Calculated properties

According to PBEsol+SOC, Cu1 Ge3 Ni1 O8 (Cm, #8) has a magnetization M of 0.2 μB per atom.

At the DFT (r2SCAN) level, zinc tin diphosphide (ZnSnP2) (P-4m2, #115) (under 4 GPa pressure) shows a lattice parameter along the a axis of 3.941 Å, a unit-cell parameter c of 5.535 Å, a density of 4.754 g/cc, an average nearest-neighbor distance of 2.371 Å, a minimum distance from Sn to its nearest neighbors of 2.487 Å and a longest center-to-vertex distance in the Sn coordination polyhedron of 2.487 Å. Experimentally, ZnSnP2 (chalcopyrite, I-42d) at ambient pressure has a density of 4.53 g/cm³ (from lattice constants).

According to PET-OMAD-S (machine-learned potential), titanium iridium silicide (Ti3Ir2Si3) (P-62m, #189) has an E_form of -0.8 eV/atom.

According to hybrid DFT (HSE06), scandium(III) oxide (Sc2O3) (Immm, #71) has a calculated band gap of 5.1 eV. When Sc2O3 (Ia-3) is measured, the band gap is 5.7 eV.

According to HISS, nickel disilicide (NiSi2) (I4/mcm, #140) (using the NiAl2 cell parameters) has a near-Fermi-level density of states (DOS, window half-width ≈ 0.2 eV) of 0.248 states/eV per atom.

At the hybrid DFT (HSE06) level, strontium calcium cadmium oxide (Sr4CaCdO6) (C2/m, #12) shows a volume of 16 A^3/atom.

At the DFT (r2SCAN) level, dinickel phosphide (Ni2P) (Fm-3m, #225) shows a volume of 12 A^3/atom. As measured, Ni2P (P-62m) has a volume of 11.17 Å³/atom (diffraction).

At the DFT (LDA) level, In2GaP3 (I-4m2) (-2.25% biaxial strain in the (001) plane) shows a calculated band gap of 0.8 eV.

According to HSE06+BSE, barium zinc fluoride (Ba2ZnF6) (P-3m1, #164) (+1.5% [0001] uniaxial strain, lateral dimensions fixed) has a binding energy of the lowest zero-momentum exciton of 1.704 eV and a n at 589 nm including e–h interaction of 1.652.

According to rVV10, calcium lanthanum selenide (Ca2LaSe3) (Immm, #71) has a volume of 27 A^3/atom.

At the MS0 level, the Ba-La-Mg compound BaLaMg2 (P4/mmm, #123) shows an E_form of 0.0 eV/atom.

At the rVV10 level, Mg2 Pd1 Pt1 Si4 Sr2 (C222, #21) ((100) plane strained biaxially by +2.25%) shows a volume of 21 A^3/atom.